Compound	Space group	System	Theory	Remark	Result	experiment
Y$_{2}$Pt$_{3}$PdGa$_{4}$	#115	point defect V$_{\mathrm{Pt}}$[0] (4-fold site), 30-atom host supercell	r²SCAN	-	mean outward relaxation of the nearest neighbours around the defect -0.219 Å; maximum host-atom displacement 0.230 Å	-
Ru$_{2}$TaNbC$_{3}$	#2	-	LDA	doubtful: it includes the strain energy of another functional's geometry	ΔE$_{f}$ -0.16 eV/atom	-
Zn$_{3}$CdSTe$_{3}$	#160	-	PBEsol	-	average volume per atom 27.0 Å³ per atom	-
ZrAgCu	P-6m2	neutral Zr-on-Ag antisite, 36-atom cell	HSE06	-	DOS within ~0.4 eV of E$_{F}$ 0.588 states/eV per atom	-
Sn$_{2}$TeS$_{6}$	#162	-	HSE06+D3	-	lattice parameter along the a axis 6.399 Å; unit-cell parameter c 6.101 Å; theoretical density 4.279 g cm⁻³; mean distance to the closest neighbouring atom 2.571 Å; average interlayer distance d 6.101 Å	-
(11$\bar{2}$0)-oriented YSeF surface	#194	7.9 Å thick	HSE06	-	calculated lowest direct bandgap 3.061 eV	-
(010)-oriented Ti$_{4}$CN$_{3}$ surface	#13	12.0 Å thick	HSEsol	doubtful: it includes the strain energy of another functional's geometry	E$_{surf}$ 3.15 J/m^2	-
CaCo$_{2}$SiP	#107	point defect Ru$_{\mathrm{Co}}$, substituted fraction x = 1/10	r2SCAN+rVV10	-	DOS within ~0.4 eV of E$_{F}$ 0.505 states/eV per atom	-
Ba$_{2}$S	#129	point defect V$_{\mathrm{Ba}}$[0] (13-fold site), 24-atom host supercell	r2SCAN+SOC	-	DOS within ~0.4 eV of E$_{F}$ 0.805 states/eV per atom	-
FeTlO3	R-3	-	r²SCAN	not the ground state	average volume per atom 14.6 Å³ per atom	FeTlO3 (Pnma): volume 11.28 Å³/atom (diffraction)
MoAs	P-6m2	(11-20) surface, 6.6 Å film	rMS-RPBEl	doubtful: it includes the strain energy of another functional's geometry	E$_{surf}$ 1.85 J/m^2	-
(110)-oriented Y$_{5}$ScAl$_{4}$ surface	#123	7.5 Å thick	r²SCAN	-	mean distance to the closest neighbouring atom 3.090 Å; distance between the top and bottom atomic planes of the slab 5.518 Å; closest atom–atom distance 3.031 Å	-
(110)-oriented La$_{5}$Ga$_{2}$ surface	#72	14.0 Å thick	r²SCAN	-	DOS within ~0.2 eV of E$_{F}$ 1.087 states/eV per atom	-
Pt$_{2}$AuCu$_{9}$	#123	point defect V$_{\mathrm{Pt}}$[0], 48-atom host supercell	r²SCAN	-	mean outward relaxation of the nearest neighbours around the defect -0.054 Å; maximum host-atom displacement 0.070 Å	-
Mg$_{4}$CuO$_{5}$	#139	point defect Li$_{\mathrm{Cu}}$, substituted fraction x = 1/5	PBEsol	-	DOS within ~0.4 eV of E$_{F}$ 0.159 states/eV per atom; spin polarization around the Fermi energy -10.49 %; net spin magnetic moment per cell 3.352 μ_B; max. atomic spin moment m$_{s}$ 0.481 μ_B	-
Ni5PdAgBi	Amm2	-	PBEsol+DMFT	-	long-time d-shell moment in the paramagnet (maximum over sites) 0.302 μ_B; highest instantaneous on-site magnetic moment of the d electrons 1.004 μ_B; quasiparticle mass enhancement 1/Z 2.203	-
(100)-oriented RhNi$_{3}$ surface	#139	3.5 Å thick	HSEsol	doubtful: the cells may be in different spin or electronic states, so their differences needn't come from the stated change	total magnetic moment per atom 1.00 μB/atom	-
(11$\bar{2}$0)-oriented Ga$_{5}$NP$_{3}$As surface	#160	5.6 Å thick	r²SCAN	-	E$_{vac}$ − E$_{CBM}$ 4.69 eV	-
SnTaNbO6	Cm	(010) surface, 7.7 Å film	HSE06	-	calculated bandgap 3.81 eV	-
(100)-oriented V$_{3}$Ru$_{4}$Ni surface	#139	4.2 Å thick	PBEsol	-	E$_{surf}$ 2.71 J/m^2	-
2Ha-TaSe$_{2}$	-	point defect Te$_{\mathrm{Ta}}$, substituted fraction x = 1/8	rVV10	-	substitution energy 3.53 eV	-
(100)-oriented Gd$_{2}$Au$_{2}$Sn surface	#127	3.9 Å thick	HSE06	doubtful: it includes the strain energy of another functional's geometry	E$_{surf}$ 1.08 J/m^2	-
(100)-oriented ScZrSi surface	#129	4.0 Å thick	r²SCAN	-	DOS within ~0.2 eV of E$_{F}$ 1.692 states/eV per atom	-
RbAlS$_{2}$	#15	-	LDA	-	bulk modulus B$_{0}$ 23 GPa	-